Simulation summary

[GW (G0W0 from PBE)] cubic BaTiO3 [Pm-3m]: calculated energy band gap = 3.11 eV; vs experiment: band gap = 3.41 eV (thermal gap from high-temperature equilibrium conductivity (above 600 C), conductivity minimum vs PO2)
[r2SCAN] TiW2NbSi4 [Pmm2, #25], +2% uniaxial strain parallel to [010]: longest W bond length in the first coordination shell = 3.091 Å, mean strain normal to the load axis = -0.758 %
[PBEsol] ordered Sc0.75In0.25N [P4/mmm, #123], -2% uniaxial strain parallel to [100] (remark: without LO-TO splitting): ω_max(Γ) = 604 cm^-1
[LDA] cubic perovskite PbSnO3, optimization started from an orthorhombic Pmmm cell (remark: doubtful: it includes the strain energy of another functional's geometry): energy difference ΔE with respect to the Pm-3m phase = 0.03 meV atom⁻¹
[rev-vdW-DF2] Ge2Si [I-4m2], -1% biaxial strain in the (110) plane (remark: doubtful): electron effective mass = 0.26 m_0
[PBE] AgInB4C4 [P2/m, #10]: ΔHf = 0.27 eV/atom
[BLYP] Ba2SnPbO6 [P4/mmm, #123]: cell volume per atom = 16.8 Å³ per atom
[PBE+U] FeVO3F [Cmc21, #36]: unit cell dimension a = 6.301 Å, unit-cell parameter b = 7.034 Å, c lattice constant = 6.038 Å
[MACE-MPA-0 (machine-learned potential)] ordered SrHf0.5Ti0.5O3 [Amm2, #38]: shear modulus (VRH average) = 78.69 GPa, polycrystalline Young's modulus (Hill) = 197.5 GPa, Voigt-Reuss-Hill Poisson ratio ν_VRH = 0.255, aggregate compressional wave velocity VP = 6.236 km s⁻¹, polycrystalline shear wave velocity = 3.577 km s⁻¹, Debye temperature from elastic constants = 497.6 K
[WC] CrRuAs2 [Pmc21]: density of electronic states g(E) within roughly 0.2 eV on either side of the Fermi level = 0.720 states/eV per atom, near-EF spin polarization = 5.26 %, maximum spin magnetic moment on a single atom = 1.986 μ_B
[PET-MAD-S 1.6 (machine-learned potential)] CdSn4S2Te3 [I4mm] (remark: without LO-TO splitting): ω_max(Γ) = 215 cm^-1
[PET-OMAD-S (machine-learned potential)] Si5C3 [P-43m, #215] (remark: without LO-TO splitting): ω_max(Γ) = 682 cm^-1
[PBE+U] Tb2Gd3Hg3 [P63/mcm, #193]: cell volume per atom = 29.0 Å³ per atom
[PBE] In3P2As [Imm2, #44] (remark: without LO-TO splitting): ω_max(Γ) = 309 cm^-1
[PW91] hcp Cu, +1.5% equibiaxial strain in (10-10): calculated energy band gap = 0.00 eV; vs experiment: unstrained Cu (Fm-3m): band gap = 0 eV (a metal, no gap)
[LDA] ordered In0.5Sc0.5N [P3m1, #156]: lowest zone-center optical phonon frequency (negative if imaginary) = 124.4 cm^-1
[LDA] Cs2Ge2Cl3Br3 [P-4m2] (remark: doubtful: it includes the strain energy of another functional's geometry): ΔHf = -1.47 eV/atom
[PBEsol] zinc-blende GaSb: empirical-model Hv = 4.702 GPa, aggregate compressional wave velocity VP = 4.104 km s⁻¹, polycrystalline shear wave velocity = 2.364 km s⁻¹, Debye temperature from elastic constants = 255.8 K; vs experiment: Knoop hardness = 4.48 GPa (sphalerite, varies by 0.27 GPa with indenter orientation), longitudinal speed of sound = 4.26 km/s (298 K), transverse speed of sound = 2.52 km/s, Debye temperature = 265 K
[HSE06@PBE] ordered Ge0.25Sn0.75O, two-dimensional crystal: ionization potential = 6.11 eV
[MACE-MPA-0 (machine-learned potential)] ZrSnSe2Te2, two-dimensional crystal, in-plane εxx = εyy = +1.5%: E_strained − E_unstrained = 3.755 meV atom⁻¹, average in-plane stress (tensile positive) = 0.834 N/m
[r2SCAN] chalcopyrite CuInSe2 [I-42d], -2% uniaxial strain along [001]: E_strained − E_unstrained = 1.175 meV atom⁻¹, uniaxial stress (tension positive) = -0.746 GPa
[PBE] beta-Sn3N4 (remark: doubtful): shear modulus (VRH average) = 34.64 GPa, polycrystalline Young's modulus (Hill) = 93.77 GPa, C11 = 142.1 GPa, C12 = 96.25 GPa, C13 = 62.81 GPa, C33 = 240.7 GPa; vs experiment: Sn3N4 (γ, spinel, Fd-3m): shear modulus = 64 GPa (nanoindentation)
[PBEsol] FeSi-type RuSi [P213, #198] (remark: without LO-TO splitting): ω_max(Γ) = 447 cm^-1
[PBE] BiSbO4 [I41/a], at 5 GPa: cell volume per atom = 13.5 Å³ per atom; vs experiment: BiSbO4 (C2/c) at ambient pressure: volume = 12.86 Å³/atom (293 K, diffraction)